Calculated properties

[SCAN0] In3AsS3 (Cm), -2.25% biaxial strain in the (010) plane: computed energy gap = 2.18 eV
[r2SCAN meta-GGA] tetragonal Pd2CuIn (No. 123), ε_biax = +2% in the (110) plane, all other strains zero: average nearest-neighbor distance = 2.786 Å, distance from palladium to the closest atom in its first coordination shell = 2.786 Å, maximum first-shell Pd–neighbour separation r_max = 2.930 Å
[PET-OMat-S+D3(BJ) (machine-learned potential)] monoclinic C2H12F6N6Ti (No. 12), pressurized to 8 GPa: average volume per atom = 7.3 Å³/atom
[r2SCAN meta-GGA] tetragonal ordered NaZn0.5Cd0.5As (No. 115): average volume per atom = 21.9 Å³/atom
[PET-OMat-S (machine-learned potential)] Pd4Zn5 (I4/mmm): second-order elastic constant C44 = 49.48 GPa, polycrystalline Poisson's ratio ν (Hill average) = 0.397, longitudinal wave velocity of the polycrystalline aggregate = 4.011 km/s, transverse acoustic velocity vT in polycrystalline form = 1.661 km/s, ΘD (elastic) = 228.0 K
[GGA-PBEsol] NbRuMo4 (Cmmm): ΘD (elastic) = 429.7 K
[DFT-LDA] Li2GeCl4 (I4/mmm), on the lattice of Li2GeBr4: hole conductivity effective mass (directional harmonic mean) = 0.294 m_0
[HSE06 hybrid DFT] rhombohedral MgPb4S5 (No. 166), -0.5% uniaxial strain parallel to [11-20]: computed min. direct gap = 1.070 eV, strain energy = 0.141 meV atom⁻¹, uniaxial stress (tension positive) = -0.322 GPa
[MACE-MPA-0 (machine-learned potential)] pyrite-type lead dioxide, +4.5% uniaxial strain parallel to [001]: average volume per atom = 13.8 Å³/atom; vs measured: unstrained PbO2 (P42/mnm): volume 13.87 Å³/atom (diffraction)
[r2SCAN meta-GGA] monoclinic ordered Sn0.5Ge0.5 (No. 12), -2.4% equibiaxial strain in (010): lattice parameter a = 6.066 Å, lattice parameter b = 5.656 Å, unit-cell edge length c = 6.028 Å, D_calc = 7.138 g cm⁻³, average nearest-neighbor distance = 2.701 Å, distance from germanium to the closest atom in its first coordination shell = 2.555 Å
[GGA-PBEsol] tetragonal Ba2FeO5 (No. 107), spin spiral, turn angle 120°: average nearest-neighbor distance = 1.981 Å
[SevenNet-l3i5 (machine-learned potential)] tetragonal BaCuPS4 (No. 82) (remark: without LO-TO splitting): highest phonon wavenumber at q = 0 (without LO–TO splitting) = 469 cm⁻¹
[r2SCAN meta-GGA] monoclinic Y6As2Sb3Bi (No. 12), -0.5% equibiaxial strain in (001): DOS within ~0.4 eV of EF = 0.116 states/eV per atom, strain energy = 0.612 meV atom⁻¹, average in-plane normal stress (+ tensile, − compressive) = -0.651 GPa
[r2SCAN+rVV10] triclinic C10H14FeN4O12 (No. 2), pressurized to 2 GPa: net magnetic moment μ = 0.10 Bohr magnetons per atom
[r2SCAN meta-GGA] rhombohedral TiBiO3 (No. 167): DOS within ~0.2 eV of EF = 0.389 states/eV per atom
[HSE06 hybrid DFT] tetragonal strontium aluminum niobate (No. 123), -2% uniaxial strain parallel to [001]: average transverse strain = 0.471 %